Crystal; Space group; System; measured; Functional; Remark; Result
HfTi2N; Cmmm; -; -; PBEsol; -; "isotropic aggregate V_S 3.432 km/s; Θ_D (elastic) 465.5 K"
In2TeS; Pmn21; -; -; AM05; doubtful: it includes the strain energy of another functional's geometry; formation energy per atom -0.33 eV atom⁻¹
KAuO2; C2/m; -; -; HSE06; -; average of the 6 shortest interatomic distances from the K site 2.751 angstrom
Ga4AlP2Bi3; R3m; -; -; TASK; -; DOS near E_F (about ±0.2 eV) 0.038 states/eV per atom
YLuCu2Te4; P2/m; -; -; PBEsol; without LO-TO splitting; highest optical phonon frequency at Γ 189 cm^-1
CsIO3; R3m; in the RbIO3 lattice; unstrained CsIO3 (R3m): band gap 4.2 eV (powder); DD-RSH-CAM; -; calculated bandgap 5.39 eV
MgCd3S2Te2; Amm2; -; -; r2SCAN; -; V/N 29.5 Å^3/atom
W3RhAl4; Cmmm; -; -; HISS; -; calculated bandgap 0.00 eV
tausonite (SrTiO3); -; +1.12% shear deformation between [110] and [001]; unstrained SrTiO3 (Pm-3m): electronic permittivity 5.8 (powder, infrared reflectivity fit), refractive index 2.4254 (at 560 nm, 293 K); r²SCAN+D3(BJ)-ATM; -; "lowest optical phonon frequency at Γ (imaginary shown as negative) -75.63 cm^-1; average electronic part of the relative permittivity 5.631; orientationally averaged refractive index in the long-wavelength limit 2.373"
RbZn2BO3Cl2; R32; at 6 GPa; -; r²SCAN+D4; without LO-TO splitting; highest optical phonon frequency at Γ 1291 cm^-1
LaAlSe2; P21; -; -; PBE0; -; B_0 56 GPa
Hf2CuAl; Pmmm; -; -; PBEsol; without LO-TO splitting; highest optical phonon frequency at Γ 311 cm^-1